{"formula": "D022 Mn3Ga", "xc": "GGA-PBEsol", "density of states within about 0.2 eV of the Fermi energy [states/eV per atom]": 0.870, "Fermi velocity averaged over the Fermi surface [10⁵ m/s]": 2.807, "spin polarization near the Fermi level [%]": -49.27, "largest local magnetic moment (spin contribution) [μB]": 2.490, "experiment": "ordered moment 3 μB (powder, for Mn, neutron diffraction)"}
{"formula": "RuPt", "sg": "P-6m2", "case": "-1.5% biaxial strain in the (11-20) plane", "xc": "r²SCAN+SOC", "density of states within about 0.2 eV of the Fermi energy [states/eV per atom]": 1.226, "Fermi velocity averaged over the Fermi surface [10⁵ m/s]": 3.673}
{"formula": "tetragonal Pd2NiGe2Si", "sg": "P-4m2, no. 115", "case": "-1.2% biaxial strain parallel to (001)", "xc": "GGA-PBEsol", "density of states within about 0.2 eV of the Fermi energy [states/eV per atom]": 0.293, "total energy per atom referenced to zero strain [meV per atom]": 3.340, "average in-plane stress (tensile positive) [GPa]": -3.023}
{"formula": "orthorhombic ScTaV2Re2", "sg": "Imm2, no. 44", "case": "pressurized to 4 GPa", "xc": "rSCAN", "density of states within about 0.2 eV of the Fermi energy [states/eV per atom]": 0.388}
{"formula": "monoclinic PtNi3Si4", "sg": "Pm, no. 6", "case": "+1% biaxial strain in (001), no Poisson relaxation", "xc": "GGA-PBE", "density of states within about 0.2 eV of the Fermi energy [states/eV per atom]": 0.311, "total energy per atom referenced to zero strain [meV per atom]": 3.183, "average in-plane stress (tensile positive) [GPa]": 3.780}
{"formula": "KNaTa2S6", "sg": "P4/mmm", "xc": "DFT-LDA", "remark": "doubtful", "density of states within about 0.2 eV of the Fermi energy [states/eV per atom]": 0.312}
{"formula": "tetragonal ZrNbN2", "sg": "P4/mmm, no. 123", "xc": "GGA-PBEsol", "density of states within about 0.2 eV of the Fermi energy [states/eV per atom]": 0.423, "Fermi velocity averaged over the Fermi surface [10⁵ m/s]": 8.824}
{"formula": "orthorhombic W3MoC4", "sg": "Amm2, no. 38", "case": "[100] axis strained uniaxially by +0.75%", "xc": "LAK", "density of states within about 0.2 eV of the Fermi energy [states/eV per atom]": 0.136}
{"formula": "HfTi2Se5Te", "case": "two-dimensional crystal, in the HfZr2Se5Te lattice", "xc": "GGA-PBEsol", "remark": "doubtful", "density of states within about 0.2 eV of the Fermi energy [states/eV per atom]": 0.196}
{"formula": "orthorhombic Pt3Cd3In2", "sg": "Pmm2, no. 25", "xc": "GGA-PBE", "density of states within about 0.2 eV of the Fermi energy [states/eV per atom]": 0.344}
{"formula": "trigonal Ba2ZrTiSe6", "sg": "P-3m1, no. 164", "xc": "LAK", "density of states within about 0.2 eV of the Fermi energy [states/eV per atom]": 0.166}
{"formula": "monoclinic TaNb3N4", "sg": "Pm, no. 6", "case": "[010] axis strained uniaxially by +1%", "xc": "r²SCAN", "density of states within about 0.2 eV of the Fermi energy [states/eV per atom]": 0.265}
{"formula": "Hf2TiCrN4", "sg": "P2/m", "case": "+3% biaxial strain in the (100) plane", "xc": "DFT-LDA", "density of states within about 0.2 eV of the Fermi energy [states/eV per atom]": 0.437, "spin polarization near the Fermi level [%]": -14.72, "largest local magnetic moment (spin contribution) [μB]": 1.315}
{"formula": "rhombohedral Li4Rh2HgSi", "sg": "R3m, no. 160", "xc": "r²SCAN", "density of states within about 0.2 eV of the Fermi energy [states/eV per atom]": 0.360}
{"formula": "rutile vanadium dioxide", "sg": "P42/mnm, no. 136", "case": "+2% biaxial strain parallel to (001)", "xc": "WC", "density of states within about 0.2 eV of the Fermi energy [states/eV per atom]": 0.557, "spin polarization near the Fermi level [%]": 71.77, "largest local magnetic moment (spin contribution) [μB]": 0.844}
{"formula": "orthorhombic NiGe", "sg": "Pnma", "case": "at 3 GPa", "xc": "LDA (VWN)", "density of states within about 0.2 eV of the Fermi energy [states/eV per atom]": 0.289}